Compound, Symmetry, System, experiment, Theory, Remark, Result
germanium selenide, No. 186, at 2 GPa, GeSe (Pnma) at ambient pressure: volume = 22.91 Å³/atom (diffraction), DFT-PBE, -, mean atomic volume 27.5 Å^3/atom
3C-SiC, F-43m, -, "smallest direct gap = 6.0 eV (3C, 298 K)", PBE0@PBE, -, "calculated direct gap E_g,dir 6.409 eV"
Sc3YAl2N6, Pmm2, -, -, vdW-DF2, doubtful, effective mass of electrons 0.35 m₀
AlV₃O₆, No. 146, -, -, DFT-PBE, doubtful: the gap is so narrow that the bands may be crossed or inverted, calculated band gap 0.07 eV
rutile molybdenum dioxide, -, -, -, DFT-PBE, -, density of states at the Fermi level 0.235 states/eV per atom; spin polarization around the Fermi energy 85.18 %; arithmetic mean of the Voigt and Reuss shear moduli 94.19 GPa; modulus of elasticity (Hill average) 249.0 GPa; c11 276.3 GPa; c12 207.0 GPa
NbSrO₃, No. 74, -, NbSrO3 (Pnma): volume = 13.07 Å³/atom (diffraction), DFT-PBEsol, -, mean atomic volume 12.9 Å^3/atom
SnGe₂Se₃, No. 8, +1.5% shear strain between [001] and [010], -, DFT-PBE, -, calculated band gap 0.43 eV
ReMoS₂Se₂, No. 187, -0.5% uniaxial strain along [1-100], -, r2SCAN+D3(BJ), -, DOS near E_F (about ±0.2 eV) 0.369 states/eV per atom
zirconium silicate, No. 3, -, ZrSiO4 (phase not stated): formation enthalpy = -484 kcal/mol (298 K), MS2, doubtful: it includes the strain energy of another functional's geometry, formation enthalpy -3.12 eV atom⁻¹
In₂ScYN₄, No. 10, -0.5% uniaxial strain along [100], -, DFT-PBEsol, -, mean atomic volume 12.6 Å^3/atom
AgInSe, No. 123, -, -, optB86b-vdW, -, calculated band gap 0.00 eV
MoNbAs₂, No. 187, +3.6% shear strain between [1-100] and [11-20], -, DFT-PBE, -, DOS near E_F (about ±0.2 eV) 0.698 states/eV per atom
Al₂Mg₂InScO₈, No. 6, at 3 GPa, -, PET-OMat-S (machine-learned potential), -, mean atomic volume 11.1 Å^3/atom
ordered Hf₀.₄Zr₀.₆Se₂, No. 139, -, -, DFT-PBE, -, formation enthalpy -0.99 eV atom⁻¹
PdNbSi₂, No. 11, at 6 GPa, -, PET-OMAD-S (machine-learned potential), -, mean atomic volume 14.4 Å^3/atom
rhombohedral antimony, No. 166, -, volume = 30.20 Å³/atom (diffraction), DFT-PBEsol, -, mean atomic volume 29.9 Å^3/atom
TiTaSi4, Amm2, +0.75% biaxial strain in the (001) plane, -, DFT-PBEsol, -, longest Si–X distance (X = first-shell neighbor) 2.769 Å; out-of-plane strain normal to (001) -0.731 %
B2 ruthenium monosilicide, -, "-4.5% uniaxial strain along [001], other dimensions held", unstrained RuSi (P213): band gap = 0.26 eV (electrical transport), RPBE, -, calculated band gap 0.00 eV
NiCo₂RuSi₈, No. 160, "-4.5% uniaxial strain along [11-20], other dimensions held", -, DFT-PBEsol, -, calculated band gap 0.00 eV
RuPtIr2Si8, P2/m, at 2.5 GPa, -, DFT-PBE, -, mean atomic volume 15.4 Å^3/atom
NaMn3Fe4O12, Im-3, -, -, DFT (r2SCAN), -, net magnetization 1.50 μB/atom
ScCu2InO4, P-3m1, -, -, hybrid DFT (HSE06), -, "calculated direct gap E_g,dir 2.898 eV"
calcite-type strontium carbonate, No. 167, -1.5% uniaxial strain along [1-100], -, DFT-PBEsol, -, strain energy 0.606 meV atom⁻¹; uniaxial stress σ (positive in tension) -0.833 GPa
ordered Li₀.₅K₀.₅Br, No. 123, -, -, DFT-PBE, -, mean atomic volume 27.4 Å^3/atom